DFT results

TiNi₂Ga (space group P4/mmm), +0.8% biaxial strain in the (001) plane by MS1 → mean atomic volume 12.7 Å^3/atom [experimental value: unstrained TiNi2Ga (Fm-3m): volume 12.71 Å³/atom (diffraction)]
rhombohedral perovskite lanthanum cobaltate, +0.5% biaxial strain in the (0001) plane by PBEsol → mean atomic volume 10.9 Å^3/atom [experimental value: unstrained LaCoO3 (Pm-3m): volume 11.15 Å³/atom (diffraction)]
TaCo (space group Pnma) by BEEF-vdW → mean atomic volume 14.4 Å^3/atom
fcc Ar (space group Fm-3m) by LDA (remark: doubtful: the pseudopotential, basis or grid may have caused an error) → mean atomic volume 28.7 Å^3/atom
Zn₂Sn₂As₃P (space group C2) by N12 → mean atomic volume 24.3 Å^3/atom
orthorhombic diantimony triselenide (space group Pnma) by r²SCAN+D3(BJ) → mean atomic volume 27.6 Å^3/atom [experimental value: volume 26.92 Å³/atom (diffraction)]
PdAu₂In (space group P3m1), -1.5% uniaxial strain along [11-20] by WC → mean atomic volume 17.8 Å^3/atom
Ca2WInO6 (space group Fm-3m), at 6 GPa by MACE-MPA-0 (machine-learned potential) → mean atomic volume 13.1 Å^3/atom
Hf₂TiWC₄ (space group C2/m) by r2SCAN → mean atomic volume 11.2 Å^3/atom
Ti3Si5Ge (space group C2) by CHGNet 0.3.0 (machine-learned potential) → mean atomic volume 14.5 Å^3/atom
PtAg₃ (space group P6₃/mmc), started as Cmcm by PET-OMAD-S (machine-learned potential) → mean atomic volume 17.7 Å^3/atom
MgCdHg₂Se₄ (space group P1̄), +1.2% biaxial strain in the (010) plane by PBEsol → mean atomic volume 25.6 Å^3/atom
α-arsenic, +1.5% uniaxial strain along [11-20] by rVV10 → mean atomic volume 23.8 Å^3/atom [experimental value: unstrained As (R-3m): volume 21.52 Å³/atom (299 K, diffraction)]
TaP (tantalum monophosphide) (space group I4₁md) by mBEEF → mean atomic volume 15.3 Å^3/atom
Na₂LaYSe₄ (space group P2/m) by PBEsol → mean atomic volume 26.3 Å^3/atom
Ti3VPt2Si3 (space group P3m1) by MACE-MPA-0 (machine-learned potential) → mean atomic volume 17.2 Å^3/atom
Ba₂SrIn₃Ge₃H₃ (space group R3) by r2SCAN → mean atomic volume 23.3 Å^3/atom
TiSi₃TaC₅ (space group P3m1) by MACE-MPA-0 (machine-learned potential) → mean atomic volume 11.8 Å^3/atom
MgSc₂SiSe₆ (space group R3̄) by SevenNet-0 (machine-learned potential) → mean atomic volume 23.0 Å^3/atom
Lu₂Cr₂C₃ (space group C2/m), -1.6% biaxial strain in the (100) plane by PBEsol → mean atomic volume 12.2 Å^3/atom
lithium niobate-type zinc metagermanate, -1.6% biaxial strain in the (11-20) plane by PBEsol → mean atomic volume 9.4 Å^3/atom
Fe₂Si₈As₃P₅ (space group P1), P1 order with 53% unlike pairs by PBEsol → mean atomic volume 16.4 Å^3/atom
CdIn₄P₄S (space group R3m), +1% biaxial strain in the (0001) plane by PET-OMat-S (machine-learned potential) → mean atomic volume 26.8 Å^3/atom
MgScAl₆ (space group P4/mmm) by SOGGA11 → mean atomic volume 18.4 Å^3/atom
LaYFe₂CSi₂ (space group Cm) by PET-OMat-S (machine-learned potential) → mean atomic volume 16.5 Å^3/atom
NaCuCdS₂ (space group P3m1) by PET-MAD-S 1.6 (machine-learned potential) → mean atomic volume 19.9 Å^3/atom
In₃Ga₅As₈ (space group R3m), at 4 GPa by SevenNet-0 (machine-learned potential) → mean atomic volume 24.3 Å^3/atom
Co₂In₂SnSb (space group R3m) by r2SCAN → mean atomic volume 19.3 Å^3/atom
C₆H₂B₂Cl₂Se₄ (space group P1̄), at 2 GPa by HSE06+D3 → mean atomic volume 17.0 Å^3/atom
LaNiPd3In (space group R3m) by PET-OMat-S (machine-learned potential) → mean atomic volume 18.3 Å^3/atom
MnIrCoSn (space group F4̄3m), -1% uniaxial strain along [110] by PBEsol → mean atomic volume 14.2 Å^3/atom
Cd2Ru3O8 (space group C2/m) by PBEsol → mean atomic volume 12.0 Å^3/atom